Ba2CuSn2F14 (C2/c) | r²SCAN | volume: 15.4 Å³/atom
Tl2PbHfSe4 (C2/c, monoclinic) | r2SCAN+rVV10 | volume: 28.0 Å³/atom [measured: volume = 27.82 Å³/atom (296 K, diffraction)]